{"formula": "Cd3Hg2Zn3S8", "sg": "P3m1", "xc": "Stillinger-Weber (force field)", "cell volume per atom [Å³ per atom]": 22.9}
{"formula": "PtAuAs₂", "sg": "#164", "xc": "WC", "density of states within about 0.2 eV of the Fermi energy [states/eV per atom]": 0.460, "average band velocity magnitude at EF [10⁵ m/s]": 5.904}
{"formula": "ZnGeP2", "sg": "R3m", "xc": "PET-OMAD-S (machine-learned potential)", "cell volume per atom [Å³ per atom]": 19.8, "experiment": "ZnGeP2 (I-42d): volume = 20.05 Å³/atom (diffraction)"}
{"formula": "Zn₂TeSO₈", "sg": "#115", "xc": "r2SCAN", "electron band mass [m0]": 0.54}
{"formula": "Sb3AlN2As2", "sg": "P3m1", "xc": "HSE06", "calculated minimum direct energy gap [eV]": 0.509, "directionally averaged hole effective mass (harmonic mean) [m0]": 0.223}
{"formula": "C₇H₈N₄S", "sg": "#4", "case": "-1% biaxial strain in the (001) plane", "xc": "r2SCAN+D3(BJ)", "cell volume per atom [Å³ per atom]": 9.8, "experiment": "unstrained C7H8N4S (P21): volume = 10.49 Å³/atom (296 K, diffraction)"}
{"formula": "Pd₂Cu₁₃", "sg": "#2", "case": "+3% biaxial strain in the (001) plane", "xc": "HSE06", "calculated band gap [eV]": 0.00}
{"formula": "InGaAl₈As₄P₆", "sg": "#6", "case": "+1.5% biaxial strain in the (001) plane, other dimensions held", "xc": "evGW@r2SCAN", "calculated band gap [eV]": 2.19}
{"formula": "MnP-type molybdenum monoarsenide", "sg": "#62", "case": "+2% biaxial strain in the (001) plane", "xc": "PBEsol", "density of states within about 0.2 eV of the Fermi energy [states/eV per atom]": 0.597, "strain energy [meV/atom]": 9.978, "average of the two in-plane principal stresses (tension taken as positive) [GPa]": 4.685}
{"formula": "Ag₁₂Bi₃Sn", "sg": "#123", "xc": "r2SCAN", "formation energy per atom [eV/atom]": 0.09}
{"formula": "Ta4ZrFe5", "sg": "P4/mmm", "case": "at 6 GPa", "xc": "PBEsol", "transverse acoustic velocity vT in polycrystalline form [km s⁻¹]": 2.368, "ΘD (elastic) [K]": 330.9}
{"formula": "orthorhombic calcium titanate", "xc": "PBEsol", "cell volume per atom [Å³ per atom]": 11.1, "experiment": "volume = 11.18 Å³/atom (diffraction)"}